First-principles data

| crystal | space group | system | experiment | functional | result |
|---|---|---|---|---|---|
| cubic RuSrO$_3$ | - | - | RuSrO3 (orthorhombic perovskite, Pnma): bulk modulus = 192 GPa (powder, 300 K, high-pressure XRD equation of state) | r²SCAN | bulk modulus K 184 GPa |
| SnBiCaNaTe$_4$ | Pmmm | - | - | r2SCAN+rVV10 | formation enthalpy -0.81 eV/atom |
| Ca3As2 | R-3c | (01-12) surface | - | r²SCAN | ionisation energy 4.08 eV |
| RuGaSr$_2$O$_6$ | I4/m | - | - | r²SCAN | maximum local magnetic moment 1.53 Bohr magnetons; volume magnetization μ$_{0M}$ 0.00 T; energy by which FM order is favored over the best competing order -50 meV per magnetic atom |